Simulation summary

PBEsol run on Y2ScInN4 (R3m) finished: lattice constant a = 3.351 Å, lattice constant c = 32.22 Å, density = 6.257 g/cm³, mean distance to the nearest neighbour = 2.333 Å
PBE run on rhombohedral AlF3, +1% isotropic strain within the (0001) plane finished: energy relative to the unstrained cell = 0.483 meV/atom, mean in-plane stress, positive in tension = 0.532 GPa
r2SCAN run on MgZnO2 (R-3m) (remark: doubtful: it includes the strain energy of another functional's geometry) finished: energy relative to the Pmc21 structure = -0.28 meV/atom
PBE+D3(BJ) run on γ-InSe finished: elastic constant C33 = 34.07 GPa, elastic constant C44 = 10.36 GPa, Poisson's ratio (Hill average) = 0.267; vs lab value: C33 = 36 GPa
MEAM (force field) run on Li (Fm-3m), +3% isotropic strain within the (111) plane finished: energy relative to the unstrained cell = 3.154 meV/atom, mean in-plane stress, positive in tension = 0.743 GPa
LAK run on HfTi5O6 (P-6) finished: computed band gap = 0.00 eV
LAK run on SiGe (P-3m1) finished: volume = 22.1 Å³ per atom
PBE run on Ge4S2SeTe (Pm), +1% isotropic strain within the (001) plane finished: computed smallest direct gap = 0.795 eV
HSE06 run on SnSi4C5 (P3m1) finished: computed smallest direct gap = 3.195 eV
PBEsol run on GaAlP2 (R3m) finished: elastic Debye temperature = 471.5 K
LDA run on Ir2Pd (I4/mmm) (remark: without LO-TO splitting) finished: highest zone-center phonon = 205 cm⁻¹
PBE run on ZnCl2, 2D slab, biaxial strain ε∥ = -1% finished: lowest optical phonon at the zone centre (negative if imaginary) = 113.0 cm⁻¹
revPBE+D3(BJ) run on SiO2 (I41/amd) (remark: doubtful: it includes the strain energy of another functional's geometry) finished: formation energy = -2.59 eV per atom; vs lab value: SiO2 (crII): formation enthalpy = -910.7 kJ/mol (298.15 K, crystalline, low-temperature phase)
LDA run on CoPt (P63/mmc), spin polarisation off (remark: doubtful: it includes the strain energy of another functional's geometry) finished: energy relative to the ferromagnetic start = 271.4 meV per Co atom
vdW-DF-cx run on ZnS (R3m) finished: volume = 19.4 Å³ per atom; vs lab value: ZnS (8-layer polytype, P63mc): volume = 19.71 Å³/atom (diffraction)
r2SCAN run on CdMn2O5 (Cmcm) finished: magnetic moment = 0.75 μB per atom